Computed values

DFT (r2SCAN) predicts that FeRu in Pm-3m, cubic (remark: doubtful) has a volume of 13.1 Å³ per atom.

DFT (LDA) gives AgCNS in P6<sub>3</sub>mc, hexagonal a volume of 20.4 Å³ per atom. Measurements on AgCNS (C2/c) find a volume of 17.71 Å³/atom (diffraction).

vdW-DF-C09 gives ReSSe in P3m1, trigonal a volume of 18.2 Å³ per atom.

DFT (PBEsol) gives CuRh<sub>4</sub>Ta<sub>2</sub>Ti<sub>3</sub> in P4mm, tetragonal a volume of 14.7 Å³ per atom.

DFT (PBE) gives GaInTe<sub>2</sub> in I222, orthorhombic ((010) in-plane biaxial strain of +1%) a volume of 31.6 Å³ per atom.

GFN1-xTB (tight binding) predicts that Mo4SSe7 in Cm (+1.6% biaxial strain in the (100) plane) has a volume of 20.5 Å³ per atom.

r2SCAN+SOC gives HfTi2N3 in P21/m a volume of 10.3 Å³ per atom.

DFT (PBE) gives VNbTa in Imma, orthorhombic ((001) in-plane biaxial strain of -1.5%) a volume of 16.7 Å³ per atom.